Simulation summary

Ni4B3 (space group Pnma) was studied in r2SCAN, where its atomic volume equals 8.2 A^3/atom. In the lab, it shows a volume of 8.36 Å³/atom (diffraction).
Within PBE+D3, hcp Sc is found to have an atomic volume of 23.5 A^3/atom. Experimentally, it has a volume of 24.81 Å³/atom (diffraction).
orthorhombic LaScO3 was studied in BEEF-vdW, where its atomic volume equals 13.7 A^3/atom. When LaScO3 (Pnma) is measured, the volume is 13.31 Å³/atom (diffraction).
InBr (space group Cmcm) was studied in revTPSS, where its atomic volume equals 31.1 A^3/atom. Measurements on it find a volume of 32.67 Å³/atom (diffraction).
Th7Rh3 (space group P63mc) was studied in PET-OMat (a learned potential that was trained on PBE), at its own relaxed structure and not DFT's, where its atomic volume equals 27.4 A^3/atom. Experiment gives it a volume of 27.40 Å³/atom (diffraction).
rock-salt YS (space group Fm-3m) was studied in r2SCAN, at 300 K with vibrations, where its atomic volume equals 21.4 A^3/atom. In experiments on it, the volume is 20.65 Å³/atom (diffraction).
Cu2CoSnS4 (space group I-42m) was studied in optB86b-vdW, where its atomic volume equals 19.2 A^3/atom. As measured, it has a volume of 19.63 Å³/atom (diffraction).
klockmannite CuSe (space group P63/mmc) was studied in optB86b-vdW, where its atomic volume equals 20.1 A^3/atom. Experiment gives it a volume of 19.31 Å³/atom (diffraction).
Within rVV10, vacancy-ordered double perovskite Cs2TeBr6 (space group Fm-3m) is found to have an atomic volume of 36.1 A^3/atom. Measurements on Cs2TeBr6 (Fm-3m) find a volume of 35.85 Å³/atom (diffraction).
Within rev-vdW-DF2, GdVO4 (space group I41/amd) is found to have an atomic volume of 13.8 A^3/atom. In experiments on GdVO4 (I41/amd), the volume is 13.63 Å³/atom (diffraction).
GdPd3 (space group Pm-3m) was studied in r2SCAN, where its atomic volume equals 17.4 A^3/atom. Measurements on it find a volume of 16.98 Å³/atom (diffraction).
CdCl2-type NiCl2 was studied in r2SCAN, where its atomic volume equals 21.1 A^3/atom. In experiments on it, the volume is 20.31 Å³/atom (diffraction).
monoclinic MgWO4 was studied in SCAN, where its atomic volume equals 10.8 A^3/atom. As measured, it has a volume of 10.98 Å³/atom (diffraction).
Within PBE+D3, LiCa3OsO6 (space group R-3c) is found to have an atomic volume of 12.0 A^3/atom. When it is measured, the volume is 12.17 Å³/atom (290 K, diffraction).
Within r2SCAN+U, MnNb2O6 (space group Pbcn) is found to have an atomic volume of 11.8 A^3/atom. When it is measured, the volume is 11.73 Å³/atom (diffraction).
Within vdW-DF2, beta-FeB (space group Pnma) is found to have an atomic volume of 8.3 A^3/atom. Measurements on it find a volume of 8.23 Å³/atom (300 K, diffraction).